Ba3B2As4 in P212121, at 6 GPa
functional: r2SCAN
direction-averaged hole mass mh (harmonic mean): 1.590 mₑ

Co2PtAl in No. 47
functional: PET-OMat-S (machine-learned potential)
Hill-averaged shear modulus GH: 73.16 GPa
Hill Young's modulus EH: 192.4 GPa
ν_VRH: 0.315
longitudinal wave velocity of the polycrystalline aggregate: 4.949 km s⁻¹
transverse sound velocity vt of the polycrystalline aggregate: 2.573 km s⁻¹
Debye temperature ΘD from the average sound velocity: 366.8 K

SiO2 in P6422, -0.8% biaxial strain in the (0001) plane
functional: PBE+D3
remark: doubtful
direction-averaged hole mass mh (harmonic mean): 2.762 mₑ

SeS2 in No. 5, at 4 GPa
functional: GW (G₀W₀@PBE)
theoretical band gap Eg: 1.34 eV

LiScZr2 in Pmm2, at 6 GPa
functional: RPBE
density of states N(E) averaged over approximately EF ± 0.2 eV: 1.104 states/eV per atom

SeMoS6 in No. 123, at 4 GPa
functional: LDA
remark: doubtful
density of states N(E) averaged over approximately EF ± 0.2 eV: 0.597 states/eV per atom

Pb3HfZr2O9 in No. 156, (0001)-plane biaxial strain: +3%, cell clamped out of plane
functional: LAK
direction-averaged hole mass mh (harmonic mean): 1.852 mₑ
strain energy Es: 25.64 meV atom⁻¹
average in-plane stress (σxx + σyy)/2 (tensile > 0): 8.952 GPa

YAgSTe in No. 25, biaxially strained by -1% in the (001) plane
functional: r2SCAN
mean atomic volume: 25.6 Å3/atom

Hg4SeTe2S in Pm, Pm order with 62% unlike pairs
functional: PBEsol
mean atomic volume: 30.8 Å3/atom

Ga6P4SbAs in No. 8
functional: PBE
theoretical direct band gap: 0.879 eV

KBiHf2Se6 in P4/mmm
functional: r2SCAN
remark: doubtful
density of states N(E) averaged over approximately EF ± 0.2 eV: 0.050 states/eV per atom

MgZnHgTe3 in Imm2, -1% biaxial strain in the (001) plane
functional: SevenNet-l3i5+D3(BJ) (machine-learned potential)
strain energy Es: 0.716 meV atom⁻¹
average in-plane stress (σxx + σyy)/2 (tensile > 0): -0.359 GPa

wurtzite GaP, ε_[11-20] = -0.5%, uniaxial
functional: HSE06@PBE
theoretical direct band gap: 2.172 eV
experiment: GaP (P63mc): band gap = 2.19 eV (nanostructure, film, 10 K, photoluminescence excitation)

HfSnSi2O8 in No. 119, biaxially strained by +1% in the (110) plane
functional: PBEsol
mean atomic volume: 10.8 Å3/atom

Co3Au3Sn2 in No. 38
functional: MACE-MPA-0 (machine-learned potential)
lowest Γ-point phonon frequency excluding acoustic modes (imaginary reported as negative): 27.50 1/cm

rutile GeO2 in P42/mnm
functional: PET-OMat-S (machine-learned potential)
remark: without LO-TO splitting
highest Γ-point phonon frequency: 779 1/cm
experiment: highest zone-centre phonon = 873 cm⁻¹ (rutile-type, 300 K, micro-Raman spectroscopy)

ScAu2NiO4 in No. 164
functional: MACE-MPA-0 (machine-learned potential)
remark: not the ground state
Hill-averaged shear modulus GH: 44.51 GPa
Hill Young's modulus EH: 118.2 GPa
stiffness matrix element C11: 154.0 GPa
stiffness matrix element C12: 72.18 GPa
stiffness matrix element C13: 79.09 GPa
stiffness matrix element C33: 317.8 GPa

YSc2In3N6 in No. 99, P4mm-ordered, unlike-pair fraction 0%
functional: PBEsol
E_rel (reference: P4mm ordering, 40% unlike pairs): -8.962 meV atom⁻¹

Ge2SnSiO8 in No. 6, biaxially strained by -1% in the (001) plane
functional: PBEsol
me*: 0.26 mₑ

YSn2TaO6 in No. 123, at 12 GPa
functional: CHGNet 0.3.0 (machine-learned potential)
mean atomic volume: 13.9 Å3/atom

GaAl2As2P in No. 8
functional: r2SCAN+D3(BJ)
remark: doubtful
me*: 0.33 mₑ

TiVO4 in No. 7
functional: PBEsol
remark: doubtful: the average over energy may be far from the value at the Fermi level itself, and can even change the other way
degree of spin polarisation around EF: 82.31 %

Ta2Nb3N5 in No. 166, at 20 GPa
functional: LAK
density of states N(E) averaged over approximately EF ± 0.2 eV: 0.414 states/eV per atom

WMoP3N in Cm
functional: WC
remark: doubtful: it includes the strain energy of another functional's geometry
formation energy from the elements: -0.35 eV/atom

NbW2Si6 in No. 69, ε_[001] = +2%, uniaxial
functional: PBEsol
a-axis lattice constant: 4.549 angstrom
b-axis lattice constant: 7.901 angstrom
lattice parameter c: 13.94 angstrom
density ρ: 8.341 g/cm^3
average nearest-neighbor distance: 2.621 angstrom
smallest first-neighbour distance of tungsten: 2.624 angstrom

Si2GeSn in No. 156, ε_[1-100] = -2.25%, uniaxial
functional: WC
remark: without LO-TO splitting
highest Γ-point phonon frequency: 448 1/cm

zincblende MgS
functional: PBE+D3
remark: without LO-TO splitting
highest Γ-point phonon frequency: 337 1/cm
experiment: MgS (Fm-3m): highest zone-centre phonon = 240 cm⁻¹ (infrared spectroscopy)

InGaAl2Se6 in R3
functional: mBJ
theoretical direct band gap: 0.913 eV

TiCrC2 in No. 123
functional: PBE
remark: doubtful
mean atomic volume: 9.2 Å3/atom

Hf3ZrO8 in I-42m, -1.5% biaxial strain in the (100) plane
functional: PBE
mean atomic volume: 11.1 Å3/atom

WMoS4 in No. 6, (001)-plane biaxial strain: +2.25%, cell clamped out of plane
functional: GFN1-xTB (tight binding)
direction-averaged hole mass mh (harmonic mean): 0.749 mₑ
strain energy Es: 11.40 meV atom⁻¹
average in-plane stress (σxx + σyy)/2 (tensile > 0): 4.531 GPa

In5P2As3 in No. 44, biaxially strained by +0.75% in the (010) plane
functional: LDA
strain energy Es: 1.138 meV atom⁻¹
average in-plane stress (σxx + σyy)/2 (tensile > 0): 0.884 GPa